Simulation summary

## perovskite potassium nickel trifluoride, biaxially strained by -0.8% in the (001) plane
CHGNet 0.3.0+D3(BJ) (machine-learned potential) results
remark: without LO-TO splitting
highest zone-center phonon: 349 cm⁻¹
experiment: unstrained KNiF3 (Pm-3m): highest zone-centre phonon = 448 cm⁻¹ (at room temperature, by infrared reflectivity)

## RuMoCN in #186
r2SCAN meta-GGA results
volume: 10.4 Å³ per atom

## RuPdNi2Si4 in Pm
GGA-PBEsol results
density: 7.087 g/cm³
mean distance to the nearest neighbour: 2.319 Å
lattice constant a: 5.517 Å
lattice constant b: 3.063 Å
lattice constant c: 6.062 Å
β of the conventional cell: 90.12 °

## TaMoS2Se2 in P-6m2, +1.2% biaxial strain in the (0001) plane
PBE+D3(BJ) results
lattice constant a: 3.329 Å
lattice constant c: 12.27 Å
density: 7.037 g/cm³
mean distance to the nearest neighbour: 2.504 Å
shortest distance from Mo to its first shell of neighbours: 2.535 Å
longest distance from Mo to its first shell of neighbours: 2.535 Å